Calculated properties

Formula & Symmetry & Case & measured & Theory & Remark & Result \\
\hline
TiWAl6 & P4/mmm & Nb substituting for Ti, 1 in 4 & - & r²SCAN & doubtful: it includes the strain energy of another functional's geometry & ΔE$_{sub}$ -0.08 eV \\
trigonal Hf$_{4}$Se$_{4}$Te$_{3}$S & No. 156 & sheet, 2 ML & - & PBE+D3(BJ) & - & mean nearest-neighbour (NN) spacing 2.672 Å; thickness between the outermost atoms 9.819 Å; mean spacing of neighbouring layers 6.383 Å \\
GeSi5N8 & R-3m & Al substituting for Ge, 1 in 4 & - & PBE & doubtful & M$_{tot}$ per cell 0.062 μB; max. atomic spin moment m$_{s}$ 0.003 μB \\
(110) C1b NiMnSb surface & - & 10.3 Å thick & - & PBEsol & - & average DOS within approximately ±0.2 eV of the Fermi level 0.344 states/eV per atom; max. atomic spin moment m$_{s}$ 3.764 μB \\
TaNb2N3 & P-62m & neutral Ta vacancy, 36-atom cell & - & PBEsol & - & mean radial displacement of the defect's first coordination shell (positive outward) 0.114 Å; largest displacement magnitude among host-lattice atoms 0.167 Å \\
trigonal CdMgTe$_{2}$ & No. 156 & chlorine at the tellurium position (next to 1 Cd and 3 Mg), substitution level 1/18 & - & r²SCAN & doubtful: it includes the strain energy of another functional's geometry & ΔE$_{sub}$ 0.59 eV \\
(110) tetragonal RbNaClI surface & No. 99 & 9.7 Å thick & - & PBE & - & computed electronic band gap 3.85 eV \\
(010) orthorhombic ZrPtSi$_{2}$ surface & No. 26 & 6.9 Å thick & - & PBEsol & - & work function 3.07 eV \\
ZrSiC2 & P63mc & (10-10) surface, 8.5 Å film & - & HSE06@PBE & - & computed minimum direct band gap 1.165 eV \\
tetragonal HfTaC$_{2}$ & No. 123 & neutral hafnium-on-tantalum antisite defect, supercell size: 32 atoms & - & SCAN & - & average DOS within approximately ±0.4 eV of the Fermi level 0.209 states/eV per atom \\
trigonal In$_{3}$GaTeSe$_{3}$ & No. 156 & arsenic at the tellurium position, substitution level 1/4 & - & PBE+D3(BJ) & doubtful: the moment doesn't fit the electron count, so bands are partly filled on this k-mesh & computed highest occupied to lowest unoccupied eigenvalue gap 0.000 eV \\
orthorhombic Ga$_{5}$P$_{2}$As$_{3}$ & No. 44 & - & - & PBEsol & - & atomic volume 21.6 Å3/atom \\
famatinite-type Cu$_{3}$SbSe$_{4}$ & - & - & band gap = 0.31 eV & PBEsol & - & computed electronic band gap 0.00 eV \\
tetragonal BiCuSeO & No. 129 & - & - & PBEsol & doubtful: it includes the strain energy of another functional's geometry & ΔE$_{f}$ -0.68 eV atom⁻¹ \\
rhombohedral Zr$_{3}$Si$_{3}$N$_{8}$ & No. 146 & neutral fluorine interstitial, supercell size: 28 atoms & - & HSE06@PBE & doubtful & computed max. energy gap near E$_{F}$ 2.099 eV \\
rhombohedral Ga$_{3}$AlO$_{6}$ & No. 146 & lead at the aluminum position, substitution level 1/4 & - & PBE & - & ΔE$_{sub}$ 7.39 eV \\
monoclinic Y$_{2}$Sc$_{3}$N$_{5}$ & No. 12 & zirconium at the yttrium position, 16.7% Zr substitution & - & PBEsol & - & lattice parameter along the a axis 10.29 Å; b 4.626 Å; c 7.277 Å; ⟨d$_{NN}$⟩ (dopant site, 6-fold coordination) 2.253 Å; relative change in volume per atom -1.653 % \\
MnCo2Ni & Pmm2 & (110) surface, 6.1 Å film & - & MEAM (force field) & - & surface energy per unit area 1.65 J/m² \\
Cu2InScO4 & P2/m & Cd substituting for In, 1 in 4 & - & PBE & doubtful: it includes the strain energy of another functional's geometry & ΔE$_{sub}$ 1.55 eV \\
C49 TiSi$_{2}$ & No. 63 & - & TiSi2 (Fddd): formation enthalpy = -170 kJ/mol (give or take 0.029, by high-temperature calorimetry) & LDA & doubtful: it includes the strain energy of another functional's geometry & ΔE$_{f}$ -0.63 eV atom⁻¹ \\
orthorhombic ZnCdSSe & No. 24 & - & - & PBE & - & average distance from Zn to its 4 nearest neighbors 2.427 Å \\
(010) orthorhombic ZrTiSi$_{4}$ surface & No. 59 & 5.4 Å thick & - & r²SCAN & - & work function 4.40 eV \\
LiCoAs & P4/nmm & - & - & r²SCAN & - & average DOS within approximately ±0.4 eV of the Fermi level 0.618 states/eV per atom \\
Ag2ZnSiO4 & Pc & Ga substituting for Si, 1 in 4 & - & r²SCAN & - & ΔE$_{sub}$ 4.95 eV \\